We ran DFT-PBEsol on tetragonal Ti2Fe2Rh2SiAl (P-4m2) and found that its atomic volume is 12.6 A^3/atom.

We ran SevenNet-l3i5 (machine-learned potential) on Rh2NiCuAl4 (Amm2) (at 20 GPa) and found that its atomic volume is 11.9 A^3/atom.

We ran SevenNet-0 (machine-learned potential) on hexagonal NiNbAs (P-62m) and found that its atomic volume is 14.4 A^3/atom.

When CuAu-ordered CuInS2 (P-4m2) (+1% uniaxial strain along [110]) is calculated with WC, the atomic volume is 20.9 A^3/atom. Measurements on unstrained CuInS2 (I-42d) find a volume of 21.22 Å³/atom (diffraction).

We ran r²SCAN+rVV10 on hexagonal Re2PtSe2Te4 (P-6m2) and found that its atomic volume is 25.5 A^3/atom.

We ran MACE-MPA-0 (machine-learned potential) on AlN (R3m) and found that its atomic volume is 10.7 A^3/atom. Experimentally, AlN (P63mc) has a volume of 10.43 Å³/atom (diffraction).

We ran PET-OMat-S (machine-learned potential) on rhombohedral Zn2Lu3Y3N2 (R-3m) and found that its atomic volume is 20.9 A^3/atom.

When hexagonal Cr2N (-1.6% uniaxial strain along [0001]) is calculated with DFT-r2SCAN, the atomic volume is 9.5 A^3/atom. As measured, unstrained Cr2N (P-31m) has a volume of 9.97 Å³/atom (diffraction).

We ran DFT-PBEsol on cubic Ni2La2O7 (Fd-3m) and found that its atomic volume is 11.9 A^3/atom.

When rhombohedral IrY6O12 (R-3) (+3% uniaxial strain along [0001]) is calculated with MACE-MPA-0 (machine-learned potential), the atomic volume is 14.1 A^3/atom.

When orthorhombic Ti2Ba3O7 (Imm2) (-3% biaxial strain in the (010) plane) is calculated with DFT-PBEsol, the atomic volume is 13.5 A^3/atom.

When monoclinic HgPb4Te5 (C2/m) is calculated with DFT-PBEsol, the atomic volume is 32.2 A^3/atom.

We ran PET-OMat-S+D3(BJ) (machine-learned potential) on triclinic GaS2 (P-1) (remark: doubtful: it relaxed to a cell whose proportions differ from the given one's by over 8%) and found that its atomic volume is 21.6 A^3/atom.

We ran rev-vdW-DF2 on hexagonal PbS (P63mc) (-2% biaxial strain in the (0001) plane) and found that its atomic volume is 29.2 A^3/atom. In experiments on unstrained PbS (Fm-3m), the volume is 25.98 Å³/atom (200 K, diffraction).

When MoRh (P4/mmm) (-1.6% biaxial strain in the (001) plane) is calculated with DFT-PBEsol, the atomic volume is 14.0 A^3/atom.

We ran DFT-PBEsol on Cs3KRb2Te6 (Imm2) and found that its atomic volume is 49.4 A^3/atom.